Calculated properties

At the PBEsol level, HgSn$_3$S$_4$ in P$\bar{4}$3m (remark: without LO-TO splitting) shows a highest phonon wavenumber at q = 0 (without LO–TO splitting) of 234 cm^-1.
At the HSE06 level, Bi$_2$Sc$_6$SbTe$_3$ in C2/m (-4.5% equibiaxial strain in (001)) shows a volume of 24.6 Å3/atom.
At the HSE06 level, Ca$_4$PSe$_2$Cl in I4/mmm shows a theoretical band-gap energy of 2.47 eV.
According to r²SCAN, SiGe9 in I-4m2 has an electron effective mass m* of 0.13 m_0.
At the r2SCAN+D3(BJ) level, rhombohedral S in R-3 (at 1 GPa) (remark: without LO-TO splitting) shows a highest phonon wavenumber at q = 0 (without LO–TO splitting) of 474 cm^-1. In the lab, S (R-3) at ambient pressure shows a highest zone-centre phonon of 471 cm⁻¹ (183 K, Raman).
At the HSE06 level, Bi$_2$SnHf$_6$ in P$\bar{6}$2m shows an elastic constant C$_{33}$ of 165.7 GPa, an elastic constant C$_{44}$ of 50.27 GPa, a polycrystalline Poisson's ratio ν (Hill average) of 0.339, a polycrystalline longitudinal sound velocity of 3.651 km s⁻¹, a S-wave velocity of the polycrystalline material of 1.801 km s⁻¹ and an elastic Debye temperature θ$_D$ of 212.3 K.
According to PBEsol, CrAgF$_5$ in Immm (AFM, alternating (110) planes) has a volume of 14.5 Å3/atom.
At the PBEsol+SOC level, Al$_5$CuMn$_4$ in P4/mmm shows an electronic density of states near the Fermi level (within about 0.2 eV) of 0.495 states/eV per atom, a largest atomic spin magnetic moment of 2.236 μ_B and a magnitude of the largest atomic orbital magnetic moment of 0.033 μ_B.
At the r²SCAN level, CuFeLa$_2$Ge$_2$ in P$\bar{6}$m2 shows an enthalpy of formation of -0.59 eV atom⁻¹.
According to PBEsol, BaSiF$_6$ in Fm$\bar{3}$m has a VRH shear modulus G of 17.23 GPa, a VRH-averaged elastic modulus E of 46.25 GPa, an elastic constant C$_{11}$ of 122.0 GPa, an elastic constant C$_{12}$ of 12.21 GPa and an elastic constant C$_{44}$ of 5.80 GPa.
According to SevenNet-l3i5 (machine-learned potential), rhombohedral NaYIn2I6 in R3, #146 has a lowest q = 0 optical phonon frequency ν$_{opt}$ (minus sign if imaginary) of 21.29 cm^-1.
At the r²SCAN level, RhCdTe in F$\bar{4}$3m (remark: without LO-TO splitting) shows a highest phonon wavenumber at q = 0 (without LO–TO splitting) of 143 cm^-1.
According to r²SCAN, BiMg$_2$KCsSb in Aem2 has a hole conductivity effective mass (directional harmonic mean) of 0.477 m_0.
According to WC, Co$_3$GeSi in Cmcm (-2.4% equibiaxial strain in (001)) has a total magnetic moment per atom of 0.23 μB per atom.
At the HSE12 level, β-As$_2$Te$_3$ (+0.75% equibiaxial strain in (0001)) shows a theoretical band-gap energy of 0.47 eV. In the lab, unstrained As2Te3 (amorphous) shows an optical gap of 0.83 eV (298 K, Tauc gap).
At the HSE06 level, Al$_2$GaCo in Cmcm shows a volume of 13.9 Å3/atom.
According to PET-MAD-S 1.6 (machine-learned potential), Zn$_2$CuCaSe$_4$ in I$\bar{4}$2m (uniaxially strained by +2.4% along [110]) has a strain energy per atom of 1.274 meV per atom and a uniaxial stress (tension positive) of 0.693 GPa.
According to r²SCAN, GdIn2 in P6/mmm has an enthalpy of formation of -0.52 eV atom⁻¹.
According to r²SCAN, Ag8In3Sn in R3m (+2% uniaxial strain along [0001]) has an electronic density of states near the Fermi level (within about 0.4 eV) of 0.334 states/eV per atom, a strain energy per atom of 1.718 meV per atom and a uniaxial stress (tension positive) of 1.513 GPa.
According to PBEsol, PrVOSe2 in C2/m (-0.5% biaxial strain in the (001) plane) has a lattice parameter along the a axis of 11.30 Å, a lattice constant b of 3.782 Å, a c lattice constant of 8.256 Å, a volumetric mass density of 6.885 g/cm^3, an avg. NN distance r$_{NN}$ of 2.307 Å and a shortest bond length from V to its first coordination sphere of 1.957 Å.
According to SOGGA, NiCo$_2$Fe$_5$ in Cmm2 (uniaxially strained by +2% along [100]) has a total magnetic moment per atom of 2.01 μB per atom.
According to PBEsol, BeGa2Te4 in I-4 (+2% biaxial strain in the (001) plane, other dimensions held) has a hole conductivity effective mass (directional harmonic mean) of 0.232 m_0, a strain energy per atom of 5.401 meV per atom and a direction-averaged in-plane stress σ$_{ip}$ (positive for tension) of 1.642 GPa.
At the PBEsol level, HfPd2In in P4/mmm (+0.75% uniaxial strain along [100]) shows a lowest q = 0 optical phonon frequency ν$_{opt}$ (minus sign if imaginary) of 87.27 cm^-1.
At the PBEsol level, body-centered cubic La (at a pressure of 2 GPa) shows a volume of 32.8 Å3/atom. As measured, La (Fm-3m) at ambient pressure has a volume of 37.30 Å³/atom (diffraction).
At the TASK level, cubic perovskite NbNaO$_3$ (remark: doubtful) shows an electron effective mass m* of 0.44 m_0.
According to r²SCAN, MoLiRbO$_4$ in P6$_3$ has a volume of 17.9 Å3/atom.
According to SCAN, InTe in Pm$\bar{3}$m (at a pressure of 6 GPa) has a theoretical band-gap energy of 0.00 eV. Experimentally, InTe (tetragonal TlSe-type, I4/mcm) at ambient pressure has a band gap of 0.4 eV (77 K, scanning tunnelling spectroscopy).
According to r2SCAN0, TaLu$_2$LaO$_7$ in Cmcm (-0.75% equibiaxial strain in (001)) has an optical absorption threshold at 10 per micron of 6.994 eV, a reflectance at 589 nm of 10.62 %, a real part of the complex refractive index at 589 nm of 1.967, an optical extinction coefficient at a wavelength of 589 nm of 0.000, a real part of the complex refractive index at 193 nm of 2.398 and an optical extinction coefficient at a wavelength of 193 nm of 0.002.
At the PBEsol level, Al$_2$Ga$_3$InMn$_6$ in Cm shows an electronic density of states near the Fermi level (within about 0.4 eV) of 0.558 states/eV per atom, a spin polarization P close to the Fermi level of -35.36 % and a largest atomic spin magnetic moment of 2.501 μ_B.
According to PBEsol, Al$_4$InPAs$_4$ in R3m has a hole conductivity effective mass (directional harmonic mean) of 0.239 m_0.
At the LAK level, TaNa$_2$CsSe$_3$O in Cm (remark: doubtful: it includes the strain energy of another functional's geometry) shows an enthalpy of formation of -1.60 eV atom⁻¹.
According to MACE-MPA-0 (machine-learned potential), CdHfO3 in R-3 has a volume of 13.5 Å3/atom.